DFT results

B3LYP, Reuss's bound, as under hydrostatic pressure gives YAB (YAB) a bulk modulus of 187 GPa.

r2SCAN0 predicts that palmierite-type strontium phosphate has a bulk modulus of 101 GPa. When it is measured, the bulk modulus is 89.5 GPa (powder, room-temperature synchrotron XRD in multianvil press to 20 GPa).